DFT results

lithium aluminum silicide (LiAlSi) in P4/nmm / DFT (PBEsol) / incompressibility 46 GPa
yttrium scandium oxide (YScO3) in Pm-3m / WC (remark: doubtful: it includes the strain energy of another functional's geometry) / relative energy vs. the R-3c polymorph 380.0 meV atom⁻¹
MgCd2Se3 in P21, +1% uniaxial strain along [010] / r2SCAN meta-GGA / calculated direct band gap 1.726 eV
hexagonal LaCl3 / MACE-MPA-0 (machine-learned potential) / E_f -2.57 eV per atom [experiment: formation enthalpy = -263.6 kcal/mol (298 K)]
Zr5C2N3 in R-3m, -1.5% biaxial strain in the (0001) plane / DFT (PBEsol) / mean density of states in a window of roughly ±0.2 eV centred on E_F 0.256 states/eV per atom
Au-In-Ag compound Au3In2Ag in C2/m / DFT (PBEsol) / E_f -0.08 eV per atom
ordered Ga0.5Sc0.5N in R-3m / DFT-LDA (remark: doubtful: it includes the strain energy of another functional's geometry) / relative energy vs. P3m1 ordering 7.479 meV atom⁻¹
ordered TiSi0.75Ge0.25 in P2/m / DFT (PBE) / incompressibility 126 GPa
ordered PbZr0.5Ti0.5O3 in P4mm, -1.5% biaxial strain in the (001) plane / mBJ+SOC / calculated direct band gap 3.529 eV
yttrium scandium aluminum oxide (YScAl2O6) in I-42m / DFT (PBEsol) / lowest zone-centre optic mode frequency (negative when imaginary) -237.5 cm^-1
tungsten arsenide (WAs2) in C2/m, on the lattice of NbAs2 / DFT (PBE) / average nearest-neighbor distance 2.629 Å / ⟨d_NN⟩ (W site, 11-fold coordination) 2.865 Å
In4O4TeSe in Cmmm / DFT (PBEsol) / mean density of states in a window of roughly ±0.2 eV centred on E_F 0.217 states/eV per atom
half-Heusler PdScSb in F-43m / revPBE / calculated E_gap 0.31 eV [experiment: band gap = 0.23 eV]
ordered Mg0.5Zn0.5Se in R3m / PBE+D4 / incompressibility 53 GPa
ordered Hf0.5Ti0.5TaSi2 in Pmmm / DFT (PBEsol) / longest Ta–X distance (X = first-shell neighbor) 3.010 Å
ordered Hf0.5Zr0.5B in P4/mmm / SevenNet-0 (machine-learned potential) (remark: without LO-TO splitting) / top zone-centre optical mode 598 cm^-1